Calculated properties

Crystal, Symmetry, Theory, Remark, Formation energy from the elements [eV atom⁻¹], experimental value
Sc3Mn3Sn2, P-6m2, revTPSS, doubtful: it includes the strain energy of another functional's geometry, -0.15, -
ordered PbSi1.5Ge1.5C, R3m, LDA, doubtful: it includes the strain energy of another functional's geometry, 0.53, -
Zn6Te5Se, P31m, MACE-MPA-0 (machine-learned potential), -, -0.53, -
AlBAs2, Amm2, PET-OMAD-S (machine-learned potential), doubtful: it includes the strain energy of another functional's geometry, 0.46, -
AgLiTaNbO6, R3, SevenNet-l3i5+D3(BJ) (machine-learned potential), -, -2.21, -
Ru5Ni, P-6m2, TPSS, -, 0.05, -
LiLaPbP2, Pmmm, WC, doubtful: it includes the strain energy of another functional's geometry, -0.75, -
TiTaSeTe3, P3m1, vdW-DF2, -, -0.48, -
orthorhombic V2O5, Pmmn, LDA, doubtful: it relaxed to a cell whose proportions differ from the given one's by over 8%, -2.53, "formation enthalpy -1551 kJ/mol (powder, 298 K, standard enthalpy quoted from the CRC Handbook)"
Al3B3N4P2, P3m1, revTPSS, doubtful: it includes the strain energy of another functional's geometry, -0.10, -
Fe3NiB2, Fmm2, GGA-PBEsol, -, -0.34, -
Cs2WBr3I3, R3m, GGA-PBE, doubtful: it includes the strain energy of another functional's geometry, -0.98, -
Tb2FeZn8, P4/mmm, GGA-PBE, -, -0.12, -
willemite-II Si3N4, -, GGA-PBEsol, -, -1.17, "Si3N4 (P63): formation enthalpy -828 kJ/mol (powder, 298.15 K, fluorine combustion calorimetry)"
ordered Mg0.5Cd0.25Zn0.25Se, C2/m, revPBE, doubtful: it includes the strain energy of another functional's geometry, -0.75, -
BaAl2ZrO6, P4/mmm, PW91, -, -3.11, -
PdPtMn2, F-43m, rSCAN, not the ground state; doubtful: it includes the strain energy of another functional's geometry, -0.29, -
FeB-type HfSi, -, GGA-PBE, doubtful: it includes the strain energy of another functional's geometry, -0.80, "formation enthalpy -34 kcal/mol (298 K, listed as formation energy)"
In5GaP6, Pm, PET-OMat-S+D3(BJ) (machine-learned potential), -, -0.21, -
Cs2BaSnI6, P4/m, r²SCAN, doubtful: it includes the strain energy of another functional's geometry, -1.61, -
Sr2TiNbO6, P4/mmm, r²SCAN, -, -3.29, -
Ga2AlP2As, I-4m2, GGA-PBE, -, -0.46, -
SnPb3Se2Te2, Pm, optB88-vdW, doubtful: it includes the strain energy of another functional's geometry, -0.46, -
HfTi2VO8, Imm2, WC, doubtful: it includes the strain energy of another functional's geometry, -3.11, -